First-principles data

compound, symmetry, system, functional, remark, theoretical Eg [eV], experiment
Ba6SSe3Te2, C2/m, -, hybrid DFT (HSE06), -, 2.50, -
YCuZn, Cmcm, on the lattice of YPdZn, HISS, -, 0.00, -
LaCo2PtAl2, #66, -, OFR2, -, 0.00, -
CdI2-type HfS2, -, 2 GPa, r²SCAN+D3(BJ), -, 1.12, "HfS2 (1T octahedral layered, P-3m1) at ambient pressure: band gap = 1.96 eV"
MgHgSn2P4, #82, -0.8% [001] uniaxial strain, DD-RSH-CAM, -, 1.25, -
MgSiO3, R32, at 4 GPa, DD-RSH-CAM, -, 9.54, "MgSiO3 (enstatite, Pbca) at ambient pressure: band gap = 8.8 eV (300 K, normal-incidence specular reflectance)"
ScMnAsO, #129, biaxially strained by -0.5% in the (001) plane, DFT (r2SCAN), -, 0.00, -
Pb5SiC2, #160, -, DFT (LDA), -, 0.00, -
Mg2CdZnTe4, #25, -, WC, -, 1.37, -
w-BN, -, "+0.75% shear, axes [11-20] and [1-100]", non-SCC DFTB (tight binding), -, 8.77, "unstrained BN (hexagonal layered, P63/mmc): band gap = 6.08 eV (two-photon excitation spectroscopy)"
HfTe, P-6m2, -, AM05, -, 0.00, -
Ba2HfOS3, #71, -, hybrid DFT (HSE06), -, 2.62, -
Al5P2As2Sb, I-4m2, -, DFT (LDA), -, 0.90, -
C54 TiSi2, -, -, hybrid DFT (HSE06), -, 0.00, "band gap = 0 eV (face-centred orthorhombic, a metal, no gap)"
BeCdSe2, #8, "(010) biaxial strain, ε∥ = -2.25%, ε⊥ = 0", PBE0, -, 3.41, -
C2F4, #14, 2 GPa, DSH, -, 9.90, -
Zn2PtO4, Cmmm, -, DD-RSH-CAM, -, 4.45, -
BaLa2Ca3, #123, -, hybrid DFT (HSE06), -, 0.00, -
Rb4AgH5, #166, lattice fixed to that of Rb4KH5, r²SCAN-L, -, 1.27, -
NbVCu8, #65, -, DFT (r2SCAN), -, 0.00, -
Sr2SbSnP, P21/m, on the lattice of Sr2SbSnAs, rev-vdW-DF2, -, 0.23, -
double perovskite Sr2AlTaO6, -, 2 GPa, DFT (PBEsol), -, 3.60, -
Mg3ZnSe4, #166, -, DFT (r2SCAN), -, 1.42, -
NaCaAs, #216, -, DFT (r2SCAN), -, 2.14, -
CdHgZn2S4, #8, -1.5% [010] uniaxial strain, DFT (r2SCAN), -, 1.33, -
LiI, #194, -, DFT (LDA), -, 3.78, "LiI (rock salt, Fm-3m): band gap = 6.1 eV (mostly low-temperature values)"
GaAs, #136, biaxially strained by +2.4% in the (001) plane, GW (G0W0@HSE06), -, 1.21, "unstrained GaAs (zincblende, F-43m): band gap = 1.42 eV (297 K, earlier measurement quoted from literature)"
Ge3S2Se, #71, -, N12-SX, -, 0.20, -
Cd2MnSe3, #186, -, hybrid DFT (HSE06), not the ground state, 1.43, -
BeHg2STe2, #156, -, hybrid DFT (HSE06), -, 0.38, -
CaZn7O8, P3m1, +2.25% biaxial strain in the (10-10) plane, DFT (r2SCAN), -, 1.43, -
GeBi2SeTe3, R3m, -, r²SCAN+rVV10, -, 0.23, -